Calculated properties

Q: What does PET-OMat, harmonic, on a structure that the potential relaxed and DFT didn't give for NbWCo₂ [P-3]?
A: The MLIP-predicted lowest ω_opt(Γ) (< 0 if imaginary) is -36 cm⁻¹, the MLIP highest zone-center phonon frequency without the non-analytical correction is 292 cm⁻¹, the lowest phonon frequency at cell-doubling wavevectors from a machine-learning potential (negative if imaginary) is -36 cm⁻¹, the most negative phonon frequency (MLIP, 0 if no imaginary modes) is -36 cm⁻¹ and the maximum phonon frequency (machine-learning potential) is 292 cm⁻¹.

Task: estimate the PET-MAD, harmonic, on a structure that the potential relaxed and DFT didn't result for Lu₂ZrO₅ [Cmcm].
Answer: MLIP-predicted lowest ω_opt(Γ) (< 0 if imaginary) 80 cm⁻¹, MLIP highest zone-center phonon frequency without the non-analytical correction 698 cm⁻¹, lowest phonon frequency at cell-doubling wavevectors from a machine-learning potential (negative if imaginary) 37 cm⁻¹, most negative phonon frequency (MLIP, 0 if no imaginary modes) 0 cm⁻¹, maximum phonon frequency (machine-learning potential) 727 cm⁻¹ and average phonon frequency from a machine-learning interatomic potential 323 cm⁻¹

Q: What does PET-MAD, harmonic, on a structure that the potential relaxed and DFT didn't give for Sc₂InN₂ [Pmmn]?
A: The MLIP-predicted lowest ω_opt(Γ) (< 0 if imaginary) is 3 cm⁻¹, the MLIP highest zone-center phonon frequency without the non-analytical correction is 618 cm⁻¹, the lowest phonon frequency at cell-doubling wavevectors from a machine-learning potential (negative if imaginary) is 1 cm⁻¹, the most negative phonon frequency (MLIP, 0 if no imaginary modes) is 0 cm⁻¹, the maximum phonon frequency (machine-learning potential) is 650 cm⁻¹ and the average phonon frequency from a machine-learning interatomic potential is 315 cm⁻¹.

Task: estimate the PET-MAD, harmonic, on a structure that the potential relaxed and DFT didn't result for Pt₄CuSb₃ [P6₃/mmc].
Answer: MLIP-predicted lowest ω_opt(Γ) (< 0 if imaginary) 48 cm⁻¹, MLIP highest zone-center phonon frequency without the non-analytical correction 205 cm⁻¹, lowest phonon frequency at cell-doubling wavevectors from a machine-learning potential (negative if imaginary) 27 cm⁻¹, most negative phonon frequency (MLIP, 0 if no imaginary modes) 0 cm⁻¹, maximum phonon frequency (machine-learning potential) 205 cm⁻¹ and average phonon frequency from a machine-learning interatomic potential 117 cm⁻¹

Q: What does PET-MAD, harmonic, on a structure that the potential relaxed and DFT didn't give for CuSi2 [Pmma]?
A: The MLIP-predicted lowest ω_opt(Γ) (< 0 if imaginary) is 16 cm⁻¹, the MLIP highest zone-center phonon frequency without the non-analytical correction is 516 cm⁻¹, the lowest phonon frequency at cell-doubling wavevectors from a machine-learning potential (negative if imaginary) is -57 cm⁻¹, the most negative phonon frequency (MLIP, 0 if no imaginary modes) is -57 cm⁻¹ and the maximum phonon frequency (machine-learning potential) is 516 cm⁻¹.

Q: What does PET-OMat, harmonic, on a structure that the potential relaxed and DFT didn't give for Nd₂PdPb [P2₁/c]?
A: The MLIP-predicted lowest ω_opt(Γ) (< 0 if imaginary) is 26 cm⁻¹, the MLIP highest zone-center phonon frequency without the non-analytical correction is 141 cm⁻¹, the lowest phonon frequency at cell-doubling wavevectors from a machine-learning potential (negative if imaginary) is 13 cm⁻¹, the most negative phonon frequency (MLIP, 0 if no imaginary modes) is 0 cm⁻¹, the maximum phonon frequency (machine-learning potential) is 141 cm⁻¹ and the average phonon frequency from a machine-learning interatomic potential is 81 cm⁻¹.

Task: estimate the PET-MAD, harmonic, on a structure that the potential relaxed and DFT didn't result for ZnSn₂SiO₅ [P2₁].
Answer: MLIP-predicted lowest ω_opt(Γ) (< 0 if imaginary) 51 cm⁻¹, MLIP highest zone-center phonon frequency without the non-analytical correction 1032 cm⁻¹, lowest phonon frequency at cell-doubling wavevectors from a machine-learning potential (negative if imaginary) 26 cm⁻¹, most negative phonon frequency (MLIP, 0 if no imaginary modes) 0 cm⁻¹, maximum phonon frequency (machine-learning potential) 1045 cm⁻¹ and average phonon frequency from a machine-learning interatomic potential 357 cm⁻¹

Q: What does PET-OMat, harmonic, on a structure that the potential relaxed and DFT didn't give for Ca₄NiO₅ [R-3m]?
A: The MLIP-predicted lowest ω_opt(Γ) (< 0 if imaginary) is 98 cm⁻¹, the MLIP highest zone-center phonon frequency without the non-analytical correction is 552 cm⁻¹, the lowest phonon frequency at cell-doubling wavevectors from a machine-learning potential (negative if imaginary) is 53 cm⁻¹, the most negative phonon frequency (MLIP, 0 if no imaginary modes) is 0 cm⁻¹, the maximum phonon frequency (machine-learning potential) is 552 cm⁻¹ and the average phonon frequency from a machine-learning interatomic potential is 283 cm⁻¹.

Task: estimate the PET-OMat, harmonic, on a structure that the potential relaxed and DFT didn't result for ErZrSbO₅ [P2/c].
Answer: MLIP-predicted lowest ω_opt(Γ) (< 0 if imaginary) 10 cm⁻¹, MLIP highest zone-center phonon frequency without the non-analytical correction 697 cm⁻¹, lowest phonon frequency at cell-doubling wavevectors from a machine-learning potential (negative if imaginary) -9 cm⁻¹ and maximum phonon frequency (machine-learning potential) 715 cm⁻¹

Q: What does a learned potential, harmonic, on a structure that the potential relaxed and DFT didn't give for Ruddlesden-Popper strontium orthotitanate?
A: The MLIP-predicted lowest ω_opt(Γ) (< 0 if imaginary) is 123 cm⁻¹, the MLIP highest zone-center phonon frequency without the non-analytical correction is 580 cm⁻¹, the lowest phonon frequency at cell-doubling wavevectors from a machine-learning potential (negative if imaginary) is 72 cm⁻¹, the most negative phonon frequency (MLIP, 0 if no imaginary modes) is 0 cm⁻¹, the maximum phonon frequency (machine-learning potential) is 842 cm⁻¹ and the average phonon frequency from a machine-learning interatomic potential is 307 cm⁻¹.
In the lab, it shows a highest zone-centre phonon of 578 cm⁻¹ (powder, Raman).

Q: What does PET-OMat, harmonic, on a structure that the potential relaxed and DFT didn't give for PmScSiO₅ [P-1]?
A: The MLIP-predicted lowest ω_opt(Γ) (< 0 if imaginary) is 86 cm⁻¹, the MLIP highest zone-center phonon frequency without the non-analytical correction is 906 cm⁻¹, the lowest phonon frequency at cell-doubling wavevectors from a machine-learning potential (negative if imaginary) is 39 cm⁻¹, the most negative phonon frequency (MLIP, 0 if no imaginary modes) is 0 cm⁻¹, the maximum phonon frequency (machine-learning potential) is 981 cm⁻¹ and the average phonon frequency from a machine-learning interatomic potential is 398 cm⁻¹.

Q: What does PET-MAD, harmonic, on a structure that the potential relaxed and DFT didn't give for BiMo₂O₇ [P2₁/m]?
A: The MLIP-predicted lowest ω_opt(Γ) (< 0 if imaginary) is -2 cm⁻¹, the MLIP highest zone-center phonon frequency without the non-analytical correction is 832 cm⁻¹, the lowest phonon frequency at cell-doubling wavevectors from a machine-learning potential (negative if imaginary) is -32 cm⁻¹, the most negative phonon frequency (MLIP, 0 if no imaginary modes) is -32 cm⁻¹ and the maximum phonon frequency (machine-learning potential) is 906 cm⁻¹.

Task: estimate the PET-MAD, harmonic, on a structure that the potential relaxed and DFT didn't result for CrSi₃ [P2₁/m].
Answer: MLIP-predicted lowest ω_opt(Γ) (< 0 if imaginary) -50 cm⁻¹, MLIP highest zone-center phonon frequency without the non-analytical correction 527 cm⁻¹, lowest phonon frequency at cell-doubling wavevectors from a machine-learning potential (negative if imaginary) -50 cm⁻¹, most negative phonon frequency (MLIP, 0 if no imaginary modes) -50 cm⁻¹ and maximum phonon frequency (machine-learning potential) 538 cm⁻¹

Q: What does PET-MAD, harmonic, on a structure that the potential relaxed and DFT didn't give for MgRu₂Se₅ [Pmn2₁]?
A: The MLIP-predicted lowest ω_opt(Γ) (< 0 if imaginary) is 15 cm⁻¹, the MLIP highest zone-center phonon frequency without the non-analytical correction is 327 cm⁻¹, the lowest phonon frequency at cell-doubling wavevectors from a machine-learning potential (negative if imaginary) is 6 cm⁻¹, the most negative phonon frequency (MLIP, 0 if no imaginary modes) is 0 cm⁻¹, the maximum phonon frequency (machine-learning potential) is 335 cm⁻¹ and the average phonon frequency from a machine-learning interatomic potential is 188 cm⁻¹.

Q: What does PET-MAD, harmonic, on a structure that the potential relaxed and DFT didn't give for Cu₂HgRuSe₄ [P2₁]?
A: The MLIP-predicted lowest ω_opt(Γ) (< 0 if imaginary) is 10 cm⁻¹, the MLIP highest zone-center phonon frequency without the non-analytical correction is 293 cm⁻¹, the lowest phonon frequency at cell-doubling wavevectors from a machine-learning potential (negative if imaginary) is 6 cm⁻¹, the most negative phonon frequency (MLIP, 0 if no imaginary modes) is 0 cm⁻¹, the maximum phonon frequency (machine-learning potential) is 293 cm⁻¹ and the average phonon frequency from a machine-learning interatomic potential is 144 cm⁻¹.

Q: What does a learned potential, harmonic, on a structure that the potential relaxed and DFT didn't give for cesium perchlorate [Pnma]?
A: The MLIP-predicted lowest ω_opt(Γ) (< 0 if imaginary) is 24 cm⁻¹, the MLIP highest zone-center phonon frequency without the non-analytical correction is 1195 cm⁻¹, the lowest phonon frequency at cell-doubling wavevectors from a machine-learning potential (negative if imaginary) is 18 cm⁻¹, the most negative phonon frequency (MLIP, 0 if no imaginary modes) is 0 cm⁻¹, the maximum phonon frequency (machine-learning potential) is 1200 cm⁻¹ and the average phonon frequency from a machine-learning interatomic potential is 439 cm⁻¹.

Q: What does PET-OMat, harmonic, on a structure that the potential relaxed and DFT didn't give for LaHfFe₂ [P2/m]?
A: The MLIP-predicted lowest ω_opt(Γ) (< 0 if imaginary) is 10 cm⁻¹, the MLIP highest zone-center phonon frequency without the non-analytical correction is 333 cm⁻¹, the lowest phonon frequency at cell-doubling wavevectors from a machine-learning potential (negative if imaginary) is 4 cm⁻¹, the most negative phonon frequency (MLIP, 0 if no imaginary modes) is 0 cm⁻¹, the maximum phonon frequency (machine-learning potential) is 333 cm⁻¹ and the average phonon frequency from a machine-learning interatomic potential is 142 cm⁻¹.

Q: What does PET-MAD, harmonic, on a structure that the potential relaxed and DFT didn't give for Ti₄C [R-3m]?
A: The MLIP-predicted lowest ω_opt(Γ) (< 0 if imaginary) is 81 cm⁻¹, the MLIP highest zone-center phonon frequency without the non-analytical correction is 652 cm⁻¹, the lowest phonon frequency at cell-doubling wavevectors from a machine-learning potential (negative if imaginary) is 45 cm⁻¹, the most negative phonon frequency (MLIP, 0 if no imaginary modes) is 0 cm⁻¹, the maximum phonon frequency (machine-learning potential) is 702 cm⁻¹ and the average phonon frequency from a machine-learning interatomic potential is 299 cm⁻¹.

Task: estimate the PET-MAD, harmonic, on a structure that the potential relaxed and DFT didn't result for CaHfO [Pmmn].
Answer: MLIP-predicted lowest ω_opt(Γ) (< 0 if imaginary) 21 cm⁻¹, MLIP highest zone-center phonon frequency without the non-analytical correction 611 cm⁻¹, lowest phonon frequency at cell-doubling wavevectors from a machine-learning potential (negative if imaginary) 10 cm⁻¹, most negative phonon frequency (MLIP, 0 if no imaginary modes) 0 cm⁻¹, maximum phonon frequency (machine-learning potential) 611 cm⁻¹ and average phonon frequency from a machine-learning interatomic potential 225 cm⁻¹

Task: estimate the PET-MAD, harmonic, on a structure that the potential relaxed and DFT didn't result for YBiO [P4/nmm].
Answer: MLIP-predicted lowest ω_opt(Γ) (< 0 if imaginary) 31 cm⁻¹, MLIP highest zone-center phonon frequency without the non-analytical correction 430 cm⁻¹, lowest phonon frequency at cell-doubling wavevectors from a machine-learning potential (negative if imaginary) 17 cm⁻¹, most negative phonon frequency (MLIP, 0 if no imaginary modes) 0 cm⁻¹, maximum phonon frequency (machine-learning potential) 514 cm⁻¹ and average phonon frequency from a machine-learning interatomic potential 201 cm⁻¹

Task: estimate the PET-MAD, harmonic, on a structure that the potential relaxed and DFT didn't result for HfSbSiSe₆ [C2/m].
Answer: MLIP-predicted lowest ω_opt(Γ) (< 0 if imaginary) 17 cm⁻¹, MLIP highest zone-center phonon frequency without the non-analytical correction 463 cm⁻¹, lowest phonon frequency at cell-doubling wavevectors from a machine-learning potential (negative if imaginary) 9 cm⁻¹, most negative phonon frequency (MLIP, 0 if no imaginary modes) 0 cm⁻¹, maximum phonon frequency (machine-learning potential) 463 cm⁻¹ and average phonon frequency from a machine-learning interatomic potential 151 cm⁻¹

Task: estimate the PET-MAD, harmonic, on a structure that the potential relaxed and DFT didn't result for In2SiO5 [C2/c].
Answer: MLIP-predicted lowest ω_opt(Γ) (< 0 if imaginary) 83 cm⁻¹, MLIP highest zone-center phonon frequency without the non-analytical correction 991 cm⁻¹, lowest phonon frequency at cell-doubling wavevectors from a machine-learning potential (negative if imaginary) 57 cm⁻¹, most negative phonon frequency (MLIP, 0 if no imaginary modes) 0 cm⁻¹, maximum phonon frequency (machine-learning potential) 1009 cm⁻¹ and average phonon frequency from a machine-learning interatomic potential 411 cm⁻¹

Q: What does PET-MAD, harmonic, on a structure that the potential relaxed and DFT didn't give for TiWO5 [P21/c]?
A: The MLIP-predicted lowest ω_opt(Γ) (< 0 if imaginary) is 52 cm⁻¹, the MLIP highest zone-center phonon frequency without the non-analytical correction is 943 cm⁻¹, the lowest phonon frequency at cell-doubling wavevectors from a machine-learning potential (negative if imaginary) is 35 cm⁻¹, the most negative phonon frequency (MLIP, 0 if no imaginary modes) is 0 cm⁻¹, the maximum phonon frequency (machine-learning potential) is 978 cm⁻¹ and the average phonon frequency from a machine-learning interatomic potential is 390 cm⁻¹.

Q: What does PET-MAD, harmonic, on a structure that the potential relaxed and DFT didn't give for Au₂Sc₂SnS₄ [Cm]?
A: The MLIP-predicted lowest ω_opt(Γ) (< 0 if imaginary) is 8 cm⁻¹, the MLIP highest zone-center phonon frequency without the non-analytical correction is 375 cm⁻¹, the lowest phonon frequency at cell-doubling wavevectors from a machine-learning potential (negative if imaginary) is -14 cm⁻¹, the most negative phonon frequency (MLIP, 0 if no imaginary modes) is -14 cm⁻¹ and the maximum phonon frequency (machine-learning potential) is 375 cm⁻¹.